Computed values

Within PBE+D3(BJ), Pb1 Te2 Zn1 (#115) is found to have a softest optical mode frequency at q = 0 (negative if unstable) of 24.96 cm^-1.

Li2 Mg1 Sn1 (#194) was studied in PET-MAD-S 1.6 (machine-learned potential), where its formation energy from the elements equals -0.37 eV/atom.

PbTi2SnS6 (P4/mmm) was studied in SevenNet-0 (machine-learned potential), where its V/N equals 21.1 A^3/atom.

Within PBEsol, NbVO5 (Cm) (-1.6% biaxial strain in the (001) plane) is found to have a strain energy per atom of 7.335 meV per atom and a direction-averaged in-plane stress σip (positive for tension) of -5.367 GPa.

Mo1 S4 W1 (#187) (under biaxial strain of +1.5% in the (0001) plane) was studied in PBE+D3(BJ), where its εs equals 12.5.

Within r2SCAN, Ba3Ru2CoO9 (P-3m1) is found to have a magnetic moment per atom of 0.27 Bohr magnetons per atom.

Experiment gives YF3 (Pnma) a volume of 11.96 Å³/atom (diffraction). yttrium trifluoride (#167) was studied in RPBE (remark: doubtful), where its V/N equals 21.4 A^3/atom.

Within AM05, N2 Nb1 V1 (#156) (+1% biaxial strain parallel to (0001), zero out-of-plane strain) is found to have a D(E) averaged from about 0.2 eV below to about 0.2 eV above EF of 0.402 states/eV per atom.

Hf2 V1 (#164) (under biaxial strain of +2% in the (0001) plane) was studied in PBE, where its D(E) averaged from about 0.2 eV below to about 0.2 eV above EF equals 1.046 states/eV per atom, its strain energy per atom equals 8.736 meV per atom and its direction-averaged in-plane stress σip (positive for tension) equals 3.574 GPa.

Within r2SCAN, Cu1 F6 Fe1 Rb1 (#15) is found to have a magnetic moment per atom of 0.00 Bohr magnetons per atom.

As measured, BiFeO3 (R3c) at ambient pressure has a highest zone-centre phonon of 598.84 cm⁻¹ (E mode, highest Raman-active mode). rhombohedral BiFeO3 (R3c) (at 10 GPa) was studied in r2SCAN (remark: without LO-TO splitting), where its top zone-centre optical mode equals 677 cm^-1.

Within PET-OMat-S (machine-learned potential), Cr3ZrCN3 (P3m1) is found to have an elastic stiffness c44 of 155.2 GPa, a VRH Poisson's ratio of 0.243, a polycrystalline longitudinal sound velocity of 8.168 km/s, a transverse sound velocity vt of the polycrystalline aggregate of 4.758 km/s and a Debye temperature (elastic) of 746.1 K.

Co2 O1 S1 (#115) (ferromagnetically ordered) was studied in PBE, where its V/N equals 12.3 A^3/atom.

Pt1 Se4 Zr1 (#10) (-1.5% [100] uniaxial strain) was studied in PBE0, where its calculated direct band gap equals 1.454 eV.

yttrium monotelluride (#194) was studied in SCAN (remark: doubtful: it includes the strain energy of another functional's geometry), where its formation energy from the elements equals -1.48 eV/atom.

Cr1 Mn1 P2 S6 (#5) was studied in LDA, where its largest atomic spin magnetic moment equals 3.753 μB.